Cr1 F4 Na2 (#14)
functional: r2SCAN+U
average volume per atom: 13 Å^3/atom
experimental value: volume 12.92 Å³/atom (diffraction)